DFT results

Calculations on strontium ruthenium silicide (SrRuSi₃) (I4mm) with r²SCAN yield a phonon-limited basal-plane resistivity at 300 K of 28.28 micro-ohm cm, a phonon resistivity ρ_ph parallel to c at T = 300 K of 40.00 micro-ohm cm, an electron-phonon interaction constant lambda of 0.519 and an electron mean free path at 300 K of 5.384 nm. With r²SCAN, we obtain for HfSn3O8 (Pm) (on the lattice of HfTi3O8) a theoretical E_g (direct) of 3.085 eV. With HSE06, we obtain for Al₃GaPAs₃ (Amm2) (under biaxial strain of +3% in the (001) plane) a theoretical bandgap of 1.63 eV. Calculations on ScY2AlN4 (P2/m) with WC (remark: doubtful: it includes the strain energy of another functional's geometry) yield a formation energy of -1.65 eV per atom. Calculations on Cu3Al5 (Cmm2) with HSE06 (remark: doubtful: it includes the strain energy of another functional's geometry) yield a formation energy of -0.07 eV per atom. Calculations on SrNi2As2 (I4/mmm) (+3% biaxial strain in the (100) plane, other dimensions held) with MACE-MPA-0 (machine-learned potential) yield a lowest zone-centre optic mode frequency (negative when imaginary) of -49.64 cm-1. Calculations on Sr4SbAs (P4/mmm) with r²SCAN yield a formation energy of -1.03 eV per atom. Calculations on Cd3GeN (Pm-3m) with HSE06 (remark: without LO-TO splitting) yield a highest Γ-point phonon frequency of 381 cm-1. With PBEsol+D3(BJ), we obtain for BeHg3Te4 (P-4m2) a polycrystalline shear modulus in the Voigt-Reuss-Hill approximation of 16.40 GPa, an isotropic Young's modulus in the Voigt–Reuss–Hill (VRH) scheme of 44.42 GPa, an elastic tensor component C11 of 74.46 GPa, an elastic tensor component C12 of 31.70 GPa, an elastic tensor component C13 of 44.47 GPa and an elastic tensor component C33 of 67.49 GPa. Calculations on Ge₂SO₃ (P2₁) with r²SCAN yield a direction-averaged hole mass m_h (harmonic mean) of 3.199 m₀, a highest Γ-point phonon frequency of the simulation cell of 918.8 cm-1 and an enthalpy of mixing ΔH_mix from the P41212 end members GeO₂ and GeS₂ of 34.35 meV/atom. With RS-DDH, we obtain for BClBrI (P21/m) (at 1 GPa) a theoretical bandgap of 5.56 eV. With r²SCAN, we obtain for cobalt palladium nickel nitride (CoPdNi₂N) (P4/mmm) (remark: not the ground state; doubtful) a formation energy of 0.00 eV per atom. With HSE06+D3(BJ), we obtain for VOCl2Br (C2/m) (remark: doubtful) a direction-averaged hole mass m_h (harmonic mean) of 1.193 m₀. With PET-OMat-S (machine-learned potential), we obtain for NbInTlLiTe₄ (I222) an average volume per atom of 33.1 Å3/atom. Calculations on the Ca-Zr-Co compound CaZr₂Co₂ (I4/mmm) with r²SCAN yield an average volume per atom of 19.8 Å3/atom. Calculations on TiAs (P63/mmc) (at 7.5 GPa) with r²SCAN yield a ΔV/V of -5.172 %. Calculations on the Ta-V-Pt compound Ta₂VPt (P4/mmm) with HSE06 yield an average volume per atom of 16.0 Å3/atom. Calculations on Ca4MgS5 (Immm) with PBEsol yield a static relative permittivity of 16.2. With WC, we obtain for lithium yttrium selenide (LiYSe₂) (R3m) (remark: doubtful: it includes the strain energy of another functional's geometry) a formation energy of -1.68 eV per atom. Calculations on Sn2O3 (R-3) with rVV10 yield a theoretical bandgap of 2.29 eV. Calculations on Cr₂Ge₂STe₃ (R3m) with r²SCAN yield a ρ_calc of 5.958 g/cc, a mean nearest-neighbour (NN) spacing of 2.805 angstrom, a cell parameter a of 4.033 angstrom, a c of 39.42 angstrom and a mean first-shell distance at the Cr site of 2.771 angstrom. With PBEsol+D3(BJ)+SOC, we obtain for Ga₄NAs₃ (Pmm2) (in the unit cell of Ga₄NP₃) a theoretical bandgap of 0.00 eV. Calculations on the V-Ru-Ni compound VRuNi₂ (P4/mmm) with PBEsol yield a lowest zone-centre optic mode frequency (negative when imaginary) of 152.7 cm-1. Calculations on ordered Si₀.₇₅Ge₀.₂₅C (P-43m) with HSE06 (remark: doubtful: it includes the strain energy of another functional's geometry) yield an enthalpy of mixing ΔH_mix from the F-43m end members SiC and GeC of 6.029 meV/atom. With N12-SX, we obtain for body-centered cubic vanadium metal (starting from a body-centered cubic lattice) an average volume per atom of 13.2 Å3/atom. Experiment gives it a volume of 13.73 Å³/atom (diffraction). Calculations on the Zr-Ag-Cu compound Zr₂AgCu (P4mm) with r²SCAN (remark: without LO-TO splitting) yield a highest Γ-point phonon frequency of 218 cm-1. Calculations on rubidium lithium thorium oxide (Rb₂Li₂ThO₄) (C2/m) with PBEsol yield a polycrystalline shear modulus in the Voigt-Reuss-Hill approximation of 22.20 GPa, an isotropic Young's modulus in the Voigt–Reuss–Hill (VRH) scheme of 58.43 GPa, a Poisson's ratio (Hill) of 0.316, a polycrystalline longitudinal elastic wave velocity v_l of 3.964 km/s and a v_t (polycrystal) of 2.056 km/s. With SevenNet-0+D3(BJ) (machine-learned potential), we obtain for indium gallium bismuth sulfide (InGaBi₂S₂) (Cm) (remark: without LO-TO splitting) a highest Γ-point phonon frequency of 277 cm-1. With r²SCAN, we obtain for magnesium scandium selenide (MgScSe₂) (P4/mmm) an average volume per atom of 20.6 Å3/atom. Calculations on ordered Sr₀.₂₅Ca₀.₇₅S (R-3m) with mTASK yield a direction-averaged hole mass m_h (harmonic mean) of 0.629 m₀. With GAM, we obtain for GeSiC (Cm) an average volume per atom of 14.4 Å3/atom. Calculations on Ca2PdCuP2 (P-6m2) with r²SCAN yield a formation energy of -1.06 eV per atom.